DFT results

Co3Pt2PdNi2 in Pmmm, +1.2% uniaxial strain along [001] by GGA-PBEsol -> magnetic moment 1.0 μB/atom
VNbFe4 in F-43m, on the lattice of VReFe4 by LDA (VWN) (remark: doubtful) -> magnetic moment 0.4 μB/atom
Sr2UCu2S5 in C2/m by HSE -> magnetic moment 0.2 μB/atom
monoclinic indium manganese hafnium sulfide In2MnHf2S6 in C2/m by GGA-PBEsol -> magnetic moment 0.5 μB/atom
cubic strontium iron tungsten oxide Sr2FeWO6 in Fm-3m, collinear AFM, moments changing sign from one (111) plane to the next by GGA-PBEsol -> magnetic moment 0.0 μB/atom
tetragonal FeRhPt intermetallic in I4mm, +3.6% shear, axes [001] and [100] by r²SCAN (remark: not the ground state) -> magnetic moment 1.5 μB/atom
PrRuSi in P4/nmm by r²SCAN (remark: 4f moments left out) -> magnetic moment 0.0 μB/atom
hexagonal nickel molybdenum oxide Ni2Mo3O8 in P63mc, +2% [0001] uniaxial strain by SOGGA (remark: doubtful: a label or description may not fit the structure that was computed) -> magnetic moment 0.3 μB/atom
tetragonal Tl2TiFCl4 in P4/mmm by HSE -> magnetic moment 0.1 μB/atom
monoclinic barium vanadium oxide BaV3O8 in C2/m, ε_biax = +2% in the (001) plane, all other strains zero by HSE -> magnetic moment 0.1 μB/atom
orthorhombic iron cobalt germanide FeCo3Ge in Cmcm, at p = 6 GPa by HSE -> magnetic moment 1.6 μB/atom
Fe3Ge in Pm-3m, -2% uniaxial strain along [001] by SCAN+rVV10 -> magnetic moment 1.9 μB/atom [measured: unstrained Fe3Ge (cubic, Pm-3m): saturation moment per atom = 1.65 μB]
Fe3Al4 in I4/mmm by HSE -> magnetic moment 1.0 μB/atom
monoclinic calcium manganese sulfide Ca2MnS3 in C2/m, at p = 6 GPa by HSE -> magnetic moment 0.0 μB/atom
cubic PuCo2 intermetallic in Fd-3m by PBEsol+SOC (remark: doubtful) -> magnetic moment 0.0 μB/atom
FrCsMnF5 in Pmmm, on the lattice of FrRbMnF5 by GGA-PBEsol -> magnetic moment 0.0 μB/atom
tetragonal La2MnZnAs2S2 in P-4m2, +1% (100) biaxial strain by DFT-LDA -> magnetic moment 0.0 μB/atom
hexagonal iron zinc gallium nitride Fe4ZnGaN2 in P-6m2 by r²SCAN -> magnetic moment 0.9 μB/atom
tetragonal MnPt3Ni12 intermetallic in P4/mmm by r²SCAN -> magnetic moment 0.9 μB/atom
trigonal Nb3Co8Ag intermetallic in P3m1, at p = 12 GPa by r²SCAN -> magnetic moment 0.7 μB/atom
tetragonal uranium copper arsenide UCuAs2 in P4/nmm, +1% (001) biaxial strain by HSE -> magnetic moment 0.5 μB/atom [measured: UCuAs2 (P4/nmm): net moment = 0.318 μB/atom (by magnetic measurements, on a single crystal)]
orthorhombic plutonium germanide PuGe in Pnma, +1.5% (100) biaxial strain by HSE -> magnetic moment 2.9 μB/atom
orthorhombic CoPd2 intermetallic in Immm by MS-B86bl -> magnetic moment 0.9 μB/atom
Li3RhO4 in I4/mmm by vdW-DF2 -> magnetic moment 0.2 μB/atom